SrMgSe2 (space group R-3m) (ε_biax = +1.5% in the (0001) plane) was studied in vdW-DF3-opt1, where its volume equals 25.3 Å³/atom.

Within PET-OMAD-S (machine-learned potential), TiCuAl4 (space group P3m1) is found to have a volume of 15.3 Å³/atom.

Within r²SCAN, M'-LuTaO4 (space group P2/c) (+1.2% biaxial strain in the (100) plane) is found to have a volume of 12.1 Å³/atom. Experiment gives unstrained LuTaO4 (P2/c) a volume of 11.92 Å³/atom (diffraction).

Within LDA, Sc5GaN6 (space group P2/m) is found to have a volume of 10.6 Å³/atom.

CuGa2AsSe2 (space group I-4m2) was studied in LDA+U, where its volume equals 21.3 Å³/atom.

VAl (space group R-3m) was studied in GGA-PBEsol, where its volume equals 14.2 Å³/atom.

TiPd2Zn (space group I4/mmm) was studied in optPBE-vdW, where its volume equals 15.1 Å³/atom.

HgGa7 (space group Fm-3m) was studied in LDA, where its volume equals 17.9 Å³/atom.